First-principles data

formula	space group	system	method	remark	computed band gap [eV]	experimental value
Hg3S5Zn2	I-4m2, no. 119	-	DFT (r2SCAN)	-	0.62	-
Ni3Ti5	P4/mmm, no. 123	-	DFT (LDA)	-	0.00	-
Bi4Mg2Sr3	C2/m, no. 12	-	vdW-DF3-opt1	-	0.00	-
NiCo2HfO6	R3	+2.4% biaxial strain in the (0001) plane, other dimensions held	HISS	-	3.57	-
beta-gallium(II) selenide	P63/mmc, no. 194	+1% [0001] uniaxial strain, lateral dimensions fixed	B3LYP	-	2.27	unstrained GaSe (P63/mmc): band gap 2.0 eV
IrSbU	F-43m, no. 216	-	hybrid DFT (HSE06)	-	0.00	-
MgZnS2	P3m1	-	GW (G0W0 from HSE06)	-	4.50	-
SrAgAl3Ga3	P4mm	-1.5% biaxial strain in the (100) plane	N12-SX	-	0.00	-
Mo4S3SeTe4	P3m1, no. 156	(0001) plane strained biaxially by +1.5%	hybrid DFT (HSE06)	-	0.00	-
Ag2AlGaMg12	Cmmm, no. 65	-	mBEEF	-	0.00	-
MoO8V2	Cmm2, no. 35	-	evGW0@PBEsol	-	2.48	-
BiO4Sc	Cmmm, no. 65	(010) plane strained biaxially by -0.5%	GW (G0W0 from HSE06)	-	2.54	-
AlAsIn4P4	R3m, no. 160	-	hybrid DFT (HSE06)	-	1.30	-
Ba3GaAlSn2	Imm2	-	DFT (r2SCAN)	-	0.00	-
Cu4Pt3	R3m, no. 160	external pressure of 6 GPa	DFT (LDA)	-	0.00	-
PbSi7C3Ge5	R3m	at 12 GPa	hybrid DFT (HSE06)	-	0.00	-
Al2B2NP3	P3m1, no. 156	-	hybrid DFT (HSE06)	doubtful	0.31	-
GaIn3Se4	P3m1, no. 156	-	DFT (LDA)	-	0.17	-
sulphur (S)	Pm-3m, no. 221	-	GW (G0W0 from PBEsol)	-	0.00	S (Fddd): band gap 2.6 eV (300 K)
S7TeW3Zr	P3m1, no. 156	external pressure of 4 GPa	HSE06+D3(BJ)	-	0.00	-
CoOBr	Pmmn	-	DFT (r2SCAN)	-	0.41	-
ZnS	P3m1	-	r²SCAN0	-	4.29	ZnS (β, F-43m): band gap 3.6 eV (0 K)
Mg7PbS6Se2	P3m1, no. 156	same cell size and shape as CdMg7S6Se2	r²SCANh	-	2.37	-
Mo8TaW2	C2/m, no. 12	-	hybrid DFT (HSE06)	-	0.00	-